{"formula": "Mn4Cu4PAs3", "sg": "Amm2, No. 38", "case": "-1% biaxial strain in the (001) plane", "xc": "PBEsol", "remark": "not the ground state; doubtful", "mean in-plane normal stress in the tension-positive convention [GPa]": -1.041}
{"formula": "HfZrSr2O6", "sg": "Amm2, No. 38", "xc": "PBEsol", "heat of formation [eV per atom]": -3.4}
{"formula": "rutile MgF2", "sg": "P42/mnm", "case": "-0.5% biaxial strain in the (001) plane", "xc": "PBEsol", "strain perpendicular to the (001) plane [%]": 0.326}
{"formula": "hexagonal lanthanum trichloride", "xc": "PBE", "lowest optical-branch frequency at the BZ center (negative for an imaginary mode) [cm-1]": 76.45, "average high-frequency dielectric constant": 3.738, "zero-frequency electronic refractive index (directional average)": 1.933, "birefringence (ne − no)": 0.093, "observed": "electronic permittivity 3.71 (hexagonal, single crystal, in the basal plane, IR reststrahlen reflection fit), refractive index 1.9 (hexagonal)"}
{"formula": "Sn2Na6S7", "sg": "C2/c, No. 15", "xc": "PBE", "mean atomic volume [Å³/atom]": 26, "observed": "volume 24.72 Å³/atom (diffraction)"}
{"formula": "ordered In0.5Ga0.5Se", "case": "ultrathin sheet", "xc": "PBE", "computed energy gap [eV]": 1.5}
{"formula": "Cu5In3O4", "sg": "Cm, No. 8", "case": "-1% biaxial strain in the (010) plane", "xc": "PBEsol", "longest O bond length in the first coordination shell [Å]": 1.869, "strain perpendicular to the (010) plane [%]": 1.458}
{"formula": "K2NiF4-type NiLa2O4", "xc": "PBE", "heat of formation [eV per atom]": -2.6}
{"formula": "Sc3LaB", "sg": "Pm-3m", "xc": "LDA", "bulk modulus [GPa]": 68}
{"formula": "Fe2Pt3Ni3", "sg": "P-4m2", "case": "-1% biaxial strain in the (001) plane", "xc": "PBEsol", "strain perpendicular to the (001) plane [%]": 1.113}
{"formula": "Ti2MoHfO8", "sg": "Cmmm, No. 65", "xc": "optB88-vdW", "average DOS within approximately ±0.4 eV of the Fermi level [states/eV per atom]": 0.293, "near-EF spin polarization [%]": 65.09, "highest spin magnetic moment among all atomic sites [μB]": 1.312}
{"formula": "ordered Hg0.25Zn0.75S", "sg": "P3m1, No. 156", "case": "-1.5% biaxial strain in the (0001) plane", "xc": "LDA", "computed energy gap [eV]": 0.6}